Calculated properties

Calculations on a neutral vanadium interstitial in ScVP2O8 [C2/m, monoclinic] (36 atoms/cell) with r²SCAN yield a theoretical widest gap in the density of states around EF of 1.199 eV and a theoretical energy gap between occupied and unoccupied states of 0.000 eV.
Calculations on a bismuth atom occupying a tellurium lattice site (Bi_Te) in HfSTe [P-3m1, trigonal] (1 out of 8) with optB88-vdW (remark: doubtful: it includes the strain energy of another functional's geometry) yield a ΔE_sub of 1.6 eV.
With r²SCAN, we obtain for RuNi3Cu2 (11-20) [P3m1, trigonal] (5.1 Å thick) a near-Fermi-level density of states (DOS, window half-width ≈ 0.2 eV) of 0.876 states/eV per atom, a spin polarisation of the electronic states near the Fermi level of -30.88 % and a largest atomic spin magnetic moment of 1.347 μB.
Experiment gives LaPdSn (Pnma) a = 7.638, b = 4.735, c = 7.994 Å (single crystal, single-crystal X-ray diffraction, on the paper's own axes). With r²SCAN, we obtain for LaPdSn [Pnma, orthorhombic] a mass per unit volume of 8.198 g cm⁻³, an average nearest-neighbor distance of 2.897 Å, a length of lattice vector a of 7.704 Å, a unit-cell parameter b of 4.782 Å, a c-axis length of 8.006 Å and an average distance between Sn and its 4 nearest neighbours of 2.813 Å.
Calculations on NbMo3 [Fm-3m] with r2SCAN+D3(BJ)-ATM yield a formation energy of -0.1 eV atom⁻¹.
With BLYP+D3, we obtain for ordered Na0.25Li0.75N3 [C2/m, monoclinic] an orientationally averaged effective hole mass (harmonic average) of 2.109 m_e.
With WC, we obtain for MgGa3 (111) [Pm-3m, cubic] (9.5 Å thick) (remark: doubtful: it includes the strain energy of another functional's geometry) an E_surf of 0.6 J m-2.
Calculations on a neutral Zn vacancy (site 1 of 2) in MgZnO2 [P-421m] (32-atom cell, from the pure elements) with r2SCAN+D3(BJ) yield an E_form of 6.4 eV.
With HSE12s, we obtain for a palladium atom occupying a nickel lattice site (Pd_Ni) (site 1 of 2) in Zr2Ni2P3 [P-1, triclinic] (1 out of 8) a near-Fermi-level density of states (DOS, window half-width ≈ 0.4 eV) of 0.295 states/eV per atom.
Calculations on the (101) surface of CaFeC [P4/nmm] (12.6 Å film) with r²SCAN yield an E_surf of 1.4 J m-2.
Calculations on Au substituting for Ni in Rh3NiZn4 [P4/mmm] (1 in 4) with TM yield a near-Fermi-level density of states (DOS, window half-width ≈ 0.4 eV) of 0.564 states/eV per atom.
Calculations on Y5Pd4In [P4/mmm, tetragonal] with N12 yield a theoretical band-gap energy of 0.0 eV.
With r²SCAN, we obtain for K3YCl6 [R-3, rhombohedral] (remark: doubtful) an orientationally averaged effective hole mass (harmonic average) of 1.587 m_e.
With HSE06@PBE, we obtain for a sheet of AlTe an ionization potential of 5.4 eV.
Experiment gives bulk AgAlSe2 (chalcopyrite, I-42d) a band gap of 2.55 eV. Calculations on AgAlSe2 (101) [P42/m, tetragonal] (8.6 Å thick) with HSEsol yield a theoretical band-gap energy of 3.3 eV.
With MEAM (force field), we obtain for Pt4Cu [R-3m, rhombohedral] (remark: without LO-TO splitting) a highest optical phonon frequency at Γ of 176 1/cm.